Calculated properties

With DFT (PBEsol), we obtain for CdCu2O3 in P2/m (remark: doubtful: it relaxed to a cell whose proportions differ from the given one's by over 8%) an average volume per atom of 11.6 A^3/atom.
Calculations on TaW$_{5}$ in No. 12 with r2SCAN meta-GGA yield an average volume per atom of 16.2 A^3/atom.
Calculations on Ag$_{2}$La$_{4}$HgSn in No. 47 with OFR2 yield an average volume per atom of 28.0 A^3/atom.
Calculations on Y$_{4}$Mg$_{6}$SiGe$_{3}$ in No. 1 with SevenNet-l3i5 (machine-learned potential) yield an average volume per atom of 22.5 A^3/atom.
Calculations on Hf$_{2}$ZrRu$_{9}$C$_{3}$ in No. 164 with r2SCAN meta-GGA yield an average volume per atom of 13.4 A^3/atom.
With HSE06 hybrid DFT, we obtain for MnCrIr$_{6}$ in No. 187 (remark: doubtful) an average volume per atom of 13.9 A^3/atom.
With PET-OMAD-S (machine-learned potential), we obtain for Sc$_{4}$AlBiN$_{2}$ in No. 38 an average volume per atom of 16.5 A^3/atom.
With DFT (PBEsol), we obtain for Ta$_{2}$W$_{3}$ in No. 166 an average volume per atom of 16.4 A^3/atom.
When KNbO3 (P4mm) is measured, the volume is 12.98 Å³/atom (diffraction). Calculations on rhombohedral potassium niobate in No. 160 with HSE06 hybrid DFT yield an average volume per atom of 13.0 A^3/atom.
With PET-MAD-S 1.6 (machine-learned potential), we obtain for Zn$_{7}$Al in No. 139 an average volume per atom of 14.5 A^3/atom.
With DFT (PBEsol), we obtain for Mo$_{4}$WAl in No. 12 an average volume per atom of 15.2 A^3/atom.
With r2SCAN meta-GGA, we obtain for V$_{2}$Ru in No. 164 an average volume per atom of 13.2 A^3/atom.
Calculations on Zn$_{2}$SeTe in No. 122 with Stillinger-Weber (force field) yield an average volume per atom of 25.6 A^3/atom.
Experiment gives MgTe (P63mc) a volume of 32.42 Å³/atom (diffraction). With PET-MAD-S 1.6 (machine-learned potential), we obtain for NiAs-type MgTe in P63/mmc an average volume per atom of 26.3 A^3/atom.
With vdW-DF3-opt1, we obtain for SrCaCuN in No. 63 an average volume per atom of 20.5 A^3/atom.
Calculations on CaSO in No. 44 with LAK yield an average volume per atom of 18.5 A^3/atom.